Calculated properties

When TiPt6Sn (space group P4/mmm) is calculated with TM, the E_form is -0.67 eV/atom. We ran HSE12s on Ba3Mg6Pt3Ag2Au (space group Fmm2) (remark: doubtful: the average over energy may be far from the value at the Fermi level itself, and can even change the other way) and found that its mean density of states in a window of roughly ±0.4 eV centred on EF is 0.386 states/eV per atom. When YCuF6 (space group R-3m) is calculated with DFT-PBEsol (remark: doubtful; without LO-TO splitting), the top zone-centre optical mode is 589 1/cm. We ran DFT-HSE06 on K2Pd2CoS4 (space group Fmmm) (spins alternating (100) planes) and found that its computed E_gap is 1.81 eV. When MnCo7 (space group Fm-3m) is calculated with LAK, the magnetic moment per atom is 1.97 μB per atom. When CaNaAuGeS4 (space group C2) (-4.5% biaxial strain in the (010) plane) is calculated with DFT-r2SCAN, the volume is 22.4 Å³/atom. In the lab, FeSi2 (Cmce) shows a smallest direct gap of 0.87 eV (β, 77 K, optical measurements). When beta-FeSi2 is calculated with DFT-HSE06, the computed min. direct gap is 1.687 eV. Experimentally, BaTaNO2 (cubic perovskite, Pm-3m) has a band gap of 1.8 eV (powder, diffuse reflectance). We ran GW (G₀W₀@PBE) on BaTaNO2 (space group P4/mmm) and found that its computed E_gap is 0.89 eV. We ran DFT-r2SCAN on TaV3Co4Ge4 (space group Cm) and found that its volume is 12.9 Å³/atom. When TaPt2 (space group Fd-3m) is calculated with MACE-MPA-0 (machine-learned potential), the Hill shear modulus is 110.0 GPa, the Young's modulus E in the Hill approximation is 285.7 GPa, the elastic stiffness coefficient c11 is 352.8 GPa, the elastic stiffness coefficient c12 is 179.7 GPa, the elastic stiffness coefficient c44 is 129.0 GPa and the Poisson's ratio (Hill) is 0.299. When CS2 (space group Pnma) is calculated with rVV10, the volume is 24.8 Å³/atom. When Ga2AlSb2P (space group Imm2) is calculated with DFT (LDA), the CBM effective mass is 0.25 mₑ. We ran DFT-PBEsol on CuSnNS (space group R-3m) and found that its mean density of states in a window of roughly ±0.2 eV centred on EF is 0.297 states/eV per atom. We ran r2SCAN+D3(BJ) on PF3 (space group Ama2) (-0.75% biaxial strain in the (100) plane) and found that its computed E_gap is 6.16 eV. When unstrained Fe2AlB2 (orthorhombic Fe2AlB2 type, Cmmm) is measured, the ordered moment is 1.4 μB (for Fe, neutron powder diffraction). We ran DFT-PBEsol on Fe2AlB2 MAB phase (+3.6% uniaxial strain along [100], other dimensions held) and found that its mean density of states in a window of roughly ±0.2 eV centred on EF is 0.502 states/eV per atom, its spin polarisation of the electronic states near the Fermi level is -13.21 %, its maximum site-projected spin moment is 1.248 Bohr magnetons, its E_strain is 14.37 meV atom⁻¹ and its tension-positive uniaxial stress is 14.10 GPa. We ran DFT-PBEsol on SnSO3 (space group P21/m) and found that its static dielectric constant is 26.8. As measured, MnNi2Ga (Fm-3m) has a formation enthalpy of -119 kJ/mol, or -0.309 eV per atom (give or take 0.04, by high-temperature direct reaction calorimetry). When MnNi2Ga (space group P4/mmm) is calculated with PET-OMat-S (machine-learned potential) (remark: not the ground state), the E_form is -0.27 eV/atom. In the lab, unstrained TiB2 (phase not stated) shows a band gap of 0 eV (a metal, no gap). When TiB2 (space group P6/mmm) (on the lattice of InB2) is calculated with DFT (LDA), the computed E_gap is 0.00 eV. We ran PBEsol+SOC on PuCl3 (space group P6_3/mmc) and found that its maximum site-projected spin moment is 4.697 Bohr magnetons and its maximum absolute site-resolved orbital moment m_orb is 2.789 Bohr magnetons. Measurements on MnSe (F-43m) find a band gap of 3.4 eV (film). When MnSe (space group P-3m1) (-2% biaxial strain in the (0001) plane) is calculated with DFT-HSE06, the computed min. direct gap is 2.786 eV and the maximum site-projected spin moment is 4.385 Bohr magnetons. We ran r2SCAN+D3(BJ) on C3H5NTe2 (space group P-1) and found that its min. optical phonon freq. at Γ (imag. as negative) is 28.57 1/cm. We ran DFT-PBEsol on Al2In2NPAs2 (space group Aem2) and found that its ΔE relative to the Pmm2 configuration is -32.01 meV atom⁻¹. When Ti2MoNi (space group Fm-3m) is calculated with DFT-r2SCAN, the E_form is -0.28 eV/atom. When ZrCo6Ge4Si2 (space group P-6m2) (+3% biaxial strain in the (0001) plane) is calculated with DFT-r2SCAN, the volume is 13.1 Å³/atom. We ran SCAN+rVV10 on CdMnSSe (space group Pmm2) (no spin) (remark: doubtful: it includes the strain energy of another functional's geometry) and found that its energy relative to the FM-initialized state is 2285 meV per Mn atom. When SrIrGe3 (space group I4mm) (+1.5% uniaxial strain along [110]) is calculated with DFT-r2SCAN, the average Poisson strain is -0.442 %. We ran r2SCAN+D3(BJ)-ATM on ordered RbTe0.5Se0.5S2 (space group P1) (+2.4% uniaxial strain along [001], other dimensions held) and found that its CBM effective mass is 0.79 mₑ. When ordered Al0.5Ga0.5N (space group P3m1) (P3m1 order with 25% unlike pairs) is calculated with r2SCAN0, the computed E_gap is 5.14 eV. As measured, AuCu (P4/mmm) has a volume of 14.39 Å³/atom (diffraction). When AuCu (space group Pm-3m) is calculated with DFT-r2SCAN, the volume is 14.5 Å³/atom. We ran r2SCAN+D3(BJ) on C17H10N5O8Se4 (space group P-1) and found that its min. optical phonon freq. at Γ (imag. as negative) is 22.39 1/cm. We ran DFT-r2SCAN on ZrNiGe (space group Pnma) (+1% uniaxial strain along [100]) and found that its volume is 15.6 Å³/atom. We ran r2SCAN+rVV10 on La3Pt2Ge2 (space group Immm) and found that its volume is 25.1 Å³/atom.